Task: estimate the revPBE result for β′-AgZn.
Answer: average volume per atom 16.5 A^3/atom
Experimentally, it has a volume of 15.72 Å³/atom (diffraction).

Task: estimate the LDA result for lead scandium tantalate (space group P4/mmm, tetragonal).
Answer: minimum optical phonon frequency ω_min at the Γ point (imaginary modes negative) -113.8 cm^-1

Task: estimate the r²SCAN result for Zr₃GeO₈ (space group Cmmm, orthorhombic).
Answer: bulk modulus 224 GPa

Q: What does PET-MAD-S 1.6 (machine-learned potential) give for fluorite-type cobalt disilicide (-3% [111] uniaxial strain, lateral dimensions fixed) (remark: without LO-TO splitting)?
A: The maximum zone-center phonon frequency (no LO-TO splitting) is 341 cm^-1.